First-principles data

Mn2ReCSn (space group P4/mmm, no. 123), +1% biaxial strain in the (001) plane / DFT (PBEsol) / electronic density of states near the Fermi level (within about 0.2 eV) 0.611 states/eV per atom / DOS spin polarization near EF -22.32 % / largest atomic spin magnetic moment 1.357 μ_B / E_strained − E_unstrained 4.269 meV atom⁻¹ / half-trace of the in-plane stress tensor (compression negative) 5.528 GPa
CrFeNi2 (space group P4mm) / DFT (PBEsol) / electronic density of states near the Fermi level (within about 0.2 eV) 1.071 states/eV per atom / ⟨vF⟩ 2.794 10⁵ m/s / DOS spin polarization near EF -5.61 % / largest atomic spin magnetic moment 1.970 μ_B
AlGa2TiP4 (space group Pm, no. 6), on the lattice of InGa2AlP4 / DFT-LDA / electronic density of states near the Fermi level (within about 0.2 eV) 0.505 states/eV per atom / largest atomic spin magnetic moment 0.000 μ_B
NiHfGe2Si2 (space group F222, no. 22), on the lattice of TiNiGe2Si2 / DFT (PBEsol) / electronic density of states near the Fermi level (within about 0.2 eV) 0.534 states/eV per atom
FeAu (space group R-3m, no. 166) / SCAN / electronic density of states near the Fermi level (within about 0.2 eV) 0.778 states/eV per atom / ⟨vF⟩ 4.279 10⁵ m/s / DOS spin polarization near EF -65.10 % / largest atomic spin magnetic moment 3.107 μ_B [measured: FeAu (P4/mmm): ordered moment = 2.5 μB (film, for Fe)]
NbBiBa2O6 (space group P4/mmm, no. 123) / DFT-LDA / electronic density of states near the Fermi level (within about 0.2 eV) 0.140 states/eV per atom
Ti2GaAgO6 (space group P4/mmm, no. 123) / MS2 / electronic density of states near the Fermi level (within about 0.2 eV) 0.228 states/eV per atom
NbTaS3Se (space group P3m1, no. 156), +1.6% biaxial strain in the (0001) plane / LDA (VWN) / electronic density of states near the Fermi level (within about 0.2 eV) 0.864 states/eV per atom